Calculated properties

formula, symmetry, system, observed, theory, net magnetization [Bohr magnetons per atom]
Hf2SSe5V, Cm, -, -, DFT-LDA, 0.12
CoF6Ga, R-3, pressurized to 10 GPa, -, HSE06 hybrid DFT, 0.50
Co6IrNi5, Cmmm, uniaxial strain ε = +3% along [001], -, HSE06 hybrid DFT, 1.37
Fe4ReTi, F-43m, -, -, r2SCAN meta-GGA, 1.72
CrHfN7Nb5, I4mm, -, -, OFR2, 0.21
Al7CoTa2Ti2, Imm2, "-1.5% (001) biaxial strain, out-of-plane dimension fixed", -, DFT (PBEsol), 0.03
FePtPdCu, F-43m, -, -, HSE06 hybrid DFT, 1.03
Hf2S6V, R-3, pressurized to 2 GPa, -, LDA (VWN), 0.11
TiMoReS6, P3m1, at 2 GPa, -, rVV10, 0.07
Co, P4132, -3% biaxial strain in the (110) plane, unstrained Co (close-packed): saturation moment per atom 1.7 μB, DFT (PBEsol), 1.60
D022 Pt3V, I4/mmm, -, "saturation moment per atom 0.025 μB (4.2 K, high-field magnetization to 150 kOe)", AM05, 0.12
CoCuAs, P4/nmm, -, -, PBEsol+SOC, 0.09
V2Pt2S6TeSe, P1, spins ferromagnetic, -, HSE06+D3(BJ), 0.17
CoFe2Ge, P4/mmm, -, "CoFe2Ge (F-43m): saturation moment per atom 1.35 μB (polycrystal, 5 K, SQUID magnetometry at 5 T)", HSE03, 2.01
Ni13Pd3, P-6m2, pressurized to 10 GPa, -, DFT (PBEsol), 0.55
Co3Zr, Pm-3m, in the ZrIr3 lattice, -, DFT-LDA, 0.67
Au4Cr, I4/m, uud state, -, HISS, 0.29
C20H12N4NiS8, P-1, pressurized to 2 GPa, -, HSE06+D3(BJ), 0.04
AsGdOZn, P4/nmm, -, -, LC-ωPBE, 1.75
O4TaTi, I-4m2, -0.8% equibiaxial strain in (001), -, DFT (PBEsol), 0.12
Mn5Co6Ga, Cmmm, -, -, SOGGA, 1.67
AlCo2Mn, Fm-3m, +0.75% equibiaxial strain in (001), "unstrained AlCo2Mn (Fm-3m): saturation moment per atom 0.99 μB (polycrystal, 5 K, SQUID magnetometry)", DFT (PBEsol), 1.00
RbMnVF6, P312, on the lattice of KMnVF6, -, r2SCAN meta-GGA, 0.78
L12 AlNi3, -, -, saturation moment per atom 0.0563 μB (magnetization measurement), DFT (PBEsol), 0.17